Simulation summary

Compound; Symmetry; Case; Functional; Remark; Result; observed
Ag; Fm3̄m, No. 225; [110] axis strained uniaxially by -1.5%; MACE-MPA-0 (machine-learned potential); -; cell volume per atom 17.9 A^3/atom; unstrained Ag (Fm-3m): volume 16.87 Å³/atom (diffraction)
Ti2W2Cu; Cm; -; EAM (force field); doubtful: it relaxed to a cell whose proportions differ from the given one's by over 8%; lowest Γ-point phonon frequency excluding acoustic modes (imaginary reported as negative) 115.7 cm⁻¹; -